DFT results

When the Ag-Co-Al compound Ag2CoAl in P3m1 (at 2.5 gigapascals) is calculated with r2SCAN, the magnetic moment is 0.34 μ_B/atom. We ran r2SCAN on Fe5Pt2Ni3 in P2/m (at 8 GPa) and found that its magnetic moment is 1.71 μ_B/atom. When the Fe-Co-Ni compound Fe5CoNi4 in P2/m (+0.5% biaxial strain parallel to (001)) is calculated with PBEsol, the magnetic moment is 1.64 μ_B/atom. We ran PBE on the manganese palladium germanide MnPd3Ge2 in Pnma and found that its magnetic moment is 0.00 μ_B/atom. We ran PBE+U on the Eu-Co-Sn compound Eu12Co6Sn in Im-3 and found that its magnetic moment is 4.32 μ_B/atom. When the cesium manganese antimonide Cs6MnSb3 in P2_1/m is calculated with PBE, the magnetic moment is 0.40 μ_B/atom. When CeOCl in P4/nmm is calculated with PBE, the magnetic moment is 0.33 μ_B/atom. We ran r2SCAN on Ca2CoO9Te3 in P-1 and found that its magnetic moment is 0.00 μ_B/atom. We ran vdW-DF-cx on the vanadium nickel tin silicide V4Ni4SnSi3 in P-43m and found that its magnetic moment is 0.32 μ_B/atom. When the Ru-Mn-Pt-Ni compound Ru2MnPt3Ni2 in Cmmm is calculated with LDA (VWN), the magnetic moment is 0.29 μ_B/atom. We ran PBE on the cobalt chromium germanide CoCrGe2 in P2_1 (-2% strain applied along the [001] axis) and found that its magnetic moment is 0.23 μ_B/atom. We ran r2SCAN on Cl2Cu3O4Sr2 in I4/mmm (remark: doubtful) and found that its magnetic moment is 0.10 μ_B/atom. We ran PBE on the Mo-Co compound Mo2Co in Fm-3m (remark: not the ground state; doubtful) and found that its magnetic moment is 0.12 μ_B/atom. When AsCaMn2P in P3m1 (at 4 gigapascals) is calculated with PBEsol, the magnetic moment is 0.00 μ_B/atom. When Ge2Te5V2 in P-3m1 (under biaxial strain of -1.5% in the (0001) plane, other dimensions fixed) is calculated with rVV10, the magnetic moment is 0.46 μ_B/atom. We ran PBE on the Fe-Co-Ni compound Fe2Co3Ni3 in Pmmm (+4.5% biaxial strain parallel to (001)) and found that its magnetic moment is 1.56 μ_B/atom. When the In-Co-Au-Sn compound InCoAu2Sn2 in Immm is calculated with LDA, the magnetic moment is 0.10 μ_B/atom. We ran PBEsol on Fe3O6Te in R3 and found that its magnetic moment is 0.41 μ_B/atom. When the iron aluminum silicide Fe3AlSi in Pm-3m is calculated with PBEsol, the magnetic moment is 0.97 μ_B/atom. We ran PBEsol on hexagonal Laves phase Be2Fe and found that its magnetic moment is 0.57 μ_B/atom. Measurements on it find a saturation moment per atom of 0.65 μB (magnetization). We ran PBEsol on L12 Fe3Pt in Pm-3m (-2.4% biaxial strain in the (001) plane) and found that its magnetic moment is 2.04 μ_B/atom. Experimentally, unstrained Fe0.75Pt0.25 (Pm-3m) has a saturation moment per atom of 2.15 μB. When cubic CaO3V in Pm-3m (at 2.5 gigapascals) is calculated with BLYP, the magnetic moment is 0.07 μ_B/atom. When K2CuCl4 in P4/mmm is calculated with r2SCAN (remark: not the ground state), the magnetic moment is 0.14 μ_B/atom. We ran r2SCAN on the silver iron fluoride AgFeF4 in P2_1/c and found that its magnetic moment is 0.00 μ_B/atom. We ran AM05 on the Mn-Co-Pd compound MnCoPd2 in Pmmm (under uniaxial strain of +1% in the [001] direction, other dimensions fixed) and found that its magnetic moment is 1.56 μ_B/atom. When Br2Fe2O5Sr3 in I4/mmm (+1.5% biaxial strain parallel to (001)) is calculated with HSE06 (remark: not the ground state), the magnetic moment is 0.83 μ_B/atom. We ran PBEsol on the copper gallium vanadium oxide Cu4GaVO8 in I-4m2 and found that its magnetic moment is 0.20 μ_B/atom. When W2CrN3 in P-6m2 is calculated with PBE (remark: not the ground state), the magnetic moment is 0.33 μ_B/atom. When the Fe-Pt-Ni compound Fe2Pt3Ni3 in P4mm (under uniaxial strain of +2% in the [001] direction, other dimensions fixed) is calculated with revTPSS, the magnetic moment is 1.18 μ_B/atom. When the ruthenium niobium oxide RuNbO4 in Cmmm (fixed VNbO4 cell) is calculated with PBEsol, the magnetic moment is 0.14 μ_B/atom. We ran TASK on MnPS3 in C2/m and found that its magnetic moment is 0.00 μ_B/atom. When the copper zinc vanadium oxide CuZnVO4 in P4_122 is calculated with PBE+U, the magnetic moment is 0.00 μ_B/atom.